With r2SCAN+rVV10, we obtain for VSn2Se4Te2 (space group C2/m) (remark: not the ground state) a crystal density of 6.132 g/cm3, an average nearest-neighbor distance of 2.634 angstrom, a length of lattice vector a of 6.885 angstrom, a b-axis length of 11.74 angstrom, a cell length c of 5.764 angstrom and a β (conventional cell) of 92.84 degrees.
Experiment gives unstrained GaN (P63mc) a = 3.19, c = 5.189 Å. Experiment gives unstrained GaN (hexagonal, P63mc) a density of 6.1 g/cm³ (293 K). With DFT-r2SCAN, we obtain for alpha-gallium(III) nitride ((10-10)-plane biaxial strain: -2%) a cell length c of 5.090 angstrom, a crystal density of 6.247 g/cm3, an average nearest-neighbor distance of 1.932 angstrom, a shortest Ga–neighbor distance in the first coordination shell of 1.932 angstrom, a longest Ga bond length in the first coordination shell of 1.940 angstrom and a (10-10) out-of-plane strain of 1.341 %.
With DFT-r2SCAN, we obtain for Pd$_{2}$Te (space group P6$_{3}$/mmc) a density of states N(E) averaged over approximately E$_{F}$ ± 0.2 eV of 0.592 states/eV per atom.
Calculations on ZnPtAs (space group F-43m) with AM05 yield an average volume per atom of 17.4 Å^3/atom.
Measurements on Bi2Se3 (layered, ambient-pressure phase, R-3m) find a band gap of 0.16 eV (optical). With HSE06+D3(BJ), we obtain for alpha-bismuth triselenide (uniaxial strain ε = +1.2% along [11-20]) a calculated lowest direct bandgap of 0.547 eV, an E$_{strain}$ of 0.836 meV/atom and a longitudinal stress in uniaxial tension (+) or compression (−) of 0.809 GPa.
With DFT-PBEsol, we obtain for Fe$_{2}$InPb (space group Imm2) a formation energy of 0.18 eV atom⁻¹.
Calculations on LuHBrI (space group P6$_{3}$mc) with vdW-DF yield a wavenumber of the lowest-lying optical phonon at the Brillouin zone centre (negative if imaginary) of 13.96 cm-1.
With DFT-HSE06, we obtain for NiCuBi$_{2}$ (space group P-3m1) a bulk modulus B of 84 GPa.